ScCdF5 (C2/c, #15) was studied in DFT-r2SCAN, where its average QTAIM atomic volume of Cd equals 14.4 Å3, its average QTAIM atomic volume of Sc equals 8.1 Å3 and its average QTAIM atomic volume of F equals 16.3 Å3.
CeNaFr2I6 (Fm-3m, #225) was studied in r2SCAN+U, where its volume magnetization μ0M equals 0.024 T.
Within DFT-r2SCAN, Ag4Au4Sn (I4/mmm) is found to have a ρλ figure of merit along the worst transport axis of 12.7 ×10⁻¹⁶ Ω m².
Within r2SCAN+rVV10 shifted to the HSE06 gap, Rb2TcBrCl5 (I4mm) is found to have a static refractive index n(0) of 1.91, an optical dielectric constant of 3.66, a real refractive index (589 nm) of 1.99, an optical birefringence (λ → ∞) of 0.048, an optical anisotropy Δn (589 nm) of 0.067 and an Abbe coefficient of 14.
Within r2SCAN+rVV10, IrPbCl6 (P-1, #2) is found to have a Curie–Weiss temperature of 28 K.
Within DFT-r2SCAN, Ag6PtPd5 (Immm, #71) is found to have a L* (CIELAB colour) of 80, an a* value of 1, a CIELAB b* of 7 and a CIE 1976 a,b chroma of 7.
Within DFT-HSE06, C12H15ClN2O2S (P-1, #2) is found to have a computed minimum vertical gap between the valence and conduction bands of 4.77 eV and a computed Eg^SOC of 4.70 eV.
Experiment gives ZnCd5O6 (alloy, Fm-3m) an electron mass of 0.17 m_e (film, 100 nm, ARPES). Within DFT-r2SCAN, ZnCd5O6 (C2/m, #12) is found to have an electron eff. mass (9° off the (100) normal) of 0.16 m₀, an electron mass parallel to the b-axis of 0.16 m₀ and an effective mass of electrons at an angle of 9° to the crystallographic c axis of 0.16 m₀.